PET-OMAD-S (machine-learned potential) gives trigonal InN2Sc (space group P3m1, trigonal) a volume of 15 Å³/atom.

PET-OMat-S (machine-learned potential) gives orthorhombic Ge3SiTa2 (space group Amm2, orthorhombic) a volume of 16 Å³/atom.

rVV10 gives ottemannite S3Sn2 (space group Pnma, orthorhombic) (ε_biax = +2% in the (010) plane) a volume of 25 Å³/atom. As measured, unstrained S3Sn2 (Pnma) has a volume of 23.28 Å³/atom (diffraction).

LDA gives FeNiSi2 (space group P21) (-4.5% biaxial strain in the (001) plane) a volume of 10 Å³/atom.

PBEsol predicts that PbSi5C3Ge3 (space group P3m1) (+2.25% uniaxial strain along [1-100]) has a volume of 17 Å³/atom.

PBEsol predicts that orthorhombic Al8CuMo2Ru (space group Pmm2, orthorhombic) (ε_biax = -2% in the (001) plane) has a volume of 17 Å³/atom.

PET-OMat-S (machine-learned potential) predicts that pyrochlore-type La2O7Zr2 (-1% strain applied along the [111] axis) has a volume of 14 Å³/atom. When unstrained La2O7Zr2 (Fd-3m) is measured, the volume is 14.26 Å³/atom (diffraction).

MACE-MPA-0 (machine-learned potential) predicts that tetragonal ClLaO has a volume of 20 Å³/atom. In the lab, it shows a volume of 19.46 Å³/atom (diffraction).

PBE gives tetragonal HfO6Sr2Ta (space group P4/mcc, tetragonal) a volume of 14 Å³/atom.

PET-OMAD-S (machine-learned potential) predicts that monoclinic AlGa3In2P6 (space group Cm, monoclinic) (+1.5% strain applied along the [010] axis) has a volume of 22 Å³/atom.

PET-MAD-S 1.6 (machine-learned potential) predicts that MgAgN (space group Pnma) (-1.6% uniaxial strain along [100]) has a volume of 13 Å³/atom.

PET-MAD-S 1.6+D3(BJ) (machine-learned potential) gives hexagonal Mo3Se8W (space group P-6m2, hexagonal) a volume of 21 Å³/atom.

PBE+D3(BJ) predicts that orthorhombic AlCu (space group Pmmn, orthorhombic) (ε_biax = +3.6% in the (010) plane) has a volume of 13 Å³/atom. When unstrained AlCu (C2/m) is measured, the volume is 14.03 Å³/atom (diffraction).

MEAM (force field) gives bcc Nb (at a pressure of 8 GPa) a volume of 17 Å³/atom. As measured, Nb (Im-3m) at ambient pressure has a volume of 18.56 Å³/atom (diffraction).

rigid-ion Morse (force field) predicts that anatase O2Ti (at a pressure of 12 GPa) has a volume of 11 Å³/atom. As measured, O2Ti (I41/amd) at ambient pressure has a volume of 11.36 Å³/atom (diffraction).

SevenNet-l3i5 (machine-learned potential) predicts that monoclinic C6Si5Sn (space group Cm, monoclinic) (-0.75% strain applied along the [001] axis) has a volume of 11 Å³/atom.